{"formula": "BaGe", "sg": "Cmcm", "case": "-1% uniaxial strain along [001]", "xc": "PBEsol", "a-axis length [Å]": 5.014, "lattice parameter b [Å]": 12.05, "c-axis lattice parameter [Å]": 4.205, "volumetric mass density [g/cm3]": 5.491, "average nearest-neighbor distance ⟨d_NN⟩ [Å]": 3.001, "shortest Ge nearest-neighbour distance [Å]": 2.607, "experiment": "BaGe (Cmcm): a = 5.062, b = 11.954, c = 4.301 Å (X-ray diffraction, on the paper's own axes)"}